rhombohedral NaLiNb2O6 (R32, rhombohedral) | DFT (LDA) | calculated band-gap energy: 2.1 eV
SnGeS2Te2 (Pm), at 6 GPa | r²SCAN+D3(BJ) | calculated band-gap energy: 0.0 eV
orthorhombic Ag5In3Sb4 (Pmm2, orthorhombic) | DFT (PBEsol) | calculated band-gap energy: 0.0 eV
monoclinic Sn4PbGeSe6 (C2/m, monoclinic) | HSEsol (remark: doubtful: the step to a band edge, which was taken from another method's bands, may not hold here) | calculated band-gap energy: 0.0 eV
rhombohedral In2AlGaO6 (R3, rhombohedral), (0001) plane strained biaxially by -2% | HSE06@PBE | calculated band-gap energy: 4.0 eV
neighborite (sodium magnesium fluoride) | DFT (r2SCAN) | calculated band-gap energy: 8.0 eV
PbGeSSe (Pmc21), on the lattice of SnGeSSe | revPBE | calculated band-gap energy: 0.6 eV
WMoSe4 (P-6m2), +3.6% shear strain between [1-100] and [11-20] | GW (G₀W₀@PBEsol) | calculated band-gap energy: 1.1 eV [measured: Mo0.5W0.5Se2 (monolayer, P63/mmc): optical gap = 1.63 eV (monolayer, 12 K, photoluminescence)]